Calculated properties

compound  symmetry  case  functional  remark  calculated Eg^dir [eV]  experiment
BN  F-43m  -0.5% biaxial strain in the (111) plane  HSE06  -  10.55  BN (hexagonal (layered), P63/mmc): smallest direct gap 6.42 eV (film, 300 K, photocurrent excitation spectroscopy)
Ca3Al2Te6  R3  -  HSE12s  -  1.440  -
Pb4SeTe3  P4/mmm  -  LDA  doubtful: the gap is so narrow that the bands may be crossed or inverted  0.089  -
hexagonal MoTe2  -  P = 2 GPa  HSE06  -  1.465  MoTe2 (P63/mmc): smallest direct gap 1.06 eV (roughly, as the A exciton's energy, at an unstated temperature, by spectroscopic ellipsometry, on exfoliated multilayer flakes)